{"formula": "Zr3Cu4Ga2", "sg": "P-62m", "xc": "SevenNet-0 (machine-learned potential)", "single-crystal elastic constant C44 [GPa]": 56.84, "isotropic Poisson ratio (VRH)": 0.377, "longitudinal acoustic velocity (polycrystalline average) [km/s]": 4.813, "transverse elastic wave velocity in the polycrystal [km/s]": 2.138, "Debye temperature from elastic constants [K]": 283.9}
{"formula": "rhombohedral BaMn₂HfO₆", "sg": "No. 146", "xc": "PET-OMat-S (machine-learned potential)", "single-crystal elastic constant C44 [GPa]": 39.89, "isotropic Poisson ratio (VRH)": 0.290, "longitudinal acoustic velocity (polycrystalline average) [km/s]": 5.218, "transverse elastic wave velocity in the polycrystal [km/s]": 2.840, "Debye temperature from elastic constants [K]": 401.6}
{"formula": "trigonal Co₂PdNi₃", "sg": "No. 156", "xc": "EAM (force field)", "single-crystal elastic constant C44 [GPa]": 56.02, "isotropic Poisson ratio (VRH)": 0.333, "longitudinal acoustic velocity (polycrystalline average) [km/s]": 5.217, "transverse elastic wave velocity in the polycrystal [km/s]": 2.612, "Debye temperature from elastic constants [K]": 383.2}
{"formula": "Au", "sg": "Fm-3m", "xc": "r2SCAN+D3(BJ)", "single-crystal elastic constant C44 [GPa]": 31.98, "isotropic Poisson ratio (VRH)": 0.437, "longitudinal acoustic velocity (polycrystalline average) [km/s]": 3.220, "transverse elastic wave velocity in the polycrystal [km/s]": 1.075, "Debye temperature from elastic constants [K]": 141.0, "expt.": "C44 = 41.5 GPa (fcc, single crystal, 298 K, adiabatic), Poisson's ratio = 0.44 (293 K), longitudinal speed of sound = 3240 m/s, or 3.24 km/s (293 K, hard-drawn), transverse speed of sound = 1200 m/s (293 K, hard-drawn), Debye temperature = 164 K (calorimetric, low temperature)"}
{"formula": "rock-salt niobium nitride", "xc": "DFT-PBEsol", "single-crystal elastic constant C44 [GPa]": 78.91, "isotropic Poisson ratio (VRH)": 0.322, "longitudinal acoustic velocity (polycrystalline average) [km/s]": 7.817, "transverse elastic wave velocity in the polycrystal [km/s]": 4.009, "Debye temperature from elastic constants [K]": 610.5, "expt.": "C44 = 117 GPa (295 K, neutron scattering), Poisson's ratio = 0.26 (sound velocity), Debye temperature = 363 K (calorimetric, heat capacity); NbN (hexagonal epsilon-NbN, P63/mmc): longitudinal speed of sound = 8.77 km/s (ceramic, 300 K, ultrasonic interferometry), transverse speed of sound = 4.91 km/s (ceramic, 300 K, ultrasonic interferometry)"}
{"formula": "trigonal CrVAs₂", "sg": "No. 164", "xc": "PET-OMat-S (machine-learned potential)", "single-crystal elastic constant C44 [GPa]": 131.2, "isotropic Poisson ratio (VRH)": 0.192, "longitudinal acoustic velocity (polycrystalline average) [km/s]": 4.781, "transverse elastic wave velocity in the polycrystal [km/s]": 2.951, "Debye temperature from elastic constants [K]": 385.9}
{"formula": "rhombohedral Li₃Ga₃NbO₈", "sg": "No. 166", "xc": "MACE-MPA-0 (machine-learned potential)", "single-crystal elastic constant C44 [GPa]": 24.02, "isotropic Poisson ratio (VRH)": 0.302, "longitudinal acoustic velocity (polycrystalline average) [km/s]": 5.775, "transverse elastic wave velocity in the polycrystal [km/s]": 3.078, "Debye temperature from elastic constants [K]": 468.9}
{"formula": "CuAu-ordered GaAs₀.₅Sb₀.₅", "xc": "PET-OMAD-S (machine-learned potential)", "single-crystal elastic constant C44 [GPa]": 43.41, "isotropic Poisson ratio (VRH)": 0.247, "Vickers hardness (empirical model) [GPa]": 4.941, "longitudinal acoustic velocity (polycrystalline average) [km/s]": 4.221, "transverse elastic wave velocity in the polycrystal [km/s]": 2.447, "Debye temperature from elastic constants [K]": 274.6}